DFT results

According to r2SCAN+rVV10, MgGaF₅ (C2/c) has a volume per atom of 11.6 Å3/atom.

According to DFT-PBEsol, Sc₄AsS₃ (I4/mmm) has a volume per atom of 17.8 Å3/atom.

According to r2SCAN+rVV10, PbTe (P63/mmc) has a volume per atom of 34.9 Å3/atom. In experiments on PbTe (Fm-3m), the volume is 29.18 Å³/atom (diffraction).

According to DFT-HSE06, Cu₂B₂Te₃S (C2) has a volume per atom of 19.6 Å3/atom.

According to DFT-r2SCAN, Sc₃CuGa₂ (P3̄m1) has a volume per atom of 18.1 Å3/atom.

According to DFT-r2SCAN, Zr₄N₃ (C2/m) has a volume per atom of 13.9 Å3/atom.

At the DFT-r2SCAN level, GeTe₃ (Pmm2) shows a volume per atom of 30.7 Å3/atom.

At the DFT-PBEsol level, Ta₃Co₃C (Fd3̄m) shows a volume per atom of 12.5 Å3/atom.